[DFT (r2SCAN)] GaN (space group Pbam): ΔEf = -0.62 eV per atom; vs experiment: GaN (P63mc): formation enthalpy -130 kJ/mol (a quantity whose measured values have been debated)
[DFT (r2SCAN)] MoSi3 (space group Pmma): ΔEf = -0.19 eV per atom
[r²SCAN+rVV10] Ir2WTe6 (space group Cm): ΔEf = -0.19 eV per atom
[DFT (r2SCAN)] Li6Tc3N6HF2 (space group P6_3/mcm): ΔEf = -1.14 eV per atom
[DFT (r2SCAN)] ZrMo2O5 (space group P1): ΔEf = -2.48 eV per atom
[DFT (r2SCAN)] Sr2TeO5 (space group C2/c): ΔEf = -2.31 eV per atom
[r²SCAN+rVV10] MgW2CoP4 (space group P-6m2): ΔEf = -0.54 eV per atom
[r²SCAN+rVV10] Cu2SnTaTe5 (space group C2/c): ΔEf = -0.23 eV per atom